Compound; Space group; System; experiment; Theory; Work function [eV]
Ge2Mn2Yb; I4/mmm, #139; (100)-oriented surface, film 3.9 angstroms in thickness; -; PBEsol+SOC; 4.2
MgRh2W; P4/mmm, #123; (110)-oriented surface, film 8.1 angstroms in thickness; -; LDA; 4.8
AlAuScZn; -; (110)-oriented slab, approx. thickness 9 Å, Cd instead of the outermost Zn; -; HISS+SOC; 4.2
B6MgSc2; P6/mmm, #191; (10-10)-oriented surface, film 4.7 angstroms in thickness; -; HSEsol; 4.3
AlAu3In; P21/m, #11; (010)-oriented surface, film 8.5 angstroms in thickness; -; HSE06; 4.4
MoPtSe6V; -; neutral missing Se atom (next to 2 Mo and 1 V) in a sheet, 27-site supercell; -; PBEsol; 5.3
Al2LaPtRh; P4/nmm, #129; (100)-oriented surface, film 4.3 angstroms in thickness; -; PBEsol; 2.8
BaAgCuSb2; P4/nmm; (100) surface, 7.1 Å film; -; HISS; 4.2
La6SbTe3S2; C2/m; (010) surface, 13.0 Å film; -; PBEsol; 2.5
MnP-type IrSi; -; (110)-oriented surface, film 9.8 angstroms in thickness; IrSi (Pnma): work function = 5.08 eV (photoemission in UHV); SOGGA; 4.9
V3W3Mo; P-1; (100) surface, 9.2 Å film; -; HSE06; 4.1
MoRh2Ti3; P4/mmm, #123; (110)-oriented surface, film 4.4 angstroms in thickness; -; HSE12s; 4.3
GeNb3Si2Ti3; -; (10-10)-oriented slab, ca. 12 Å thick, in the ordered crystal's own setting, outermost Si sites occupied by Pt; -; r2SCAN; 4.2
ScSe4Te; C2/m, #12; nanosheet, 2 monolayers; -; rVV10; 6.0
Z phase (CrNNb); -; (110)-oriented surface, film 10.6 angstroms in thickness; -; r2SCAN; 3.7
H2Ta; -; (111)-oriented slab, approx. thickness 10 Å, O instead of the outermost H; -; PBEsol; 4.9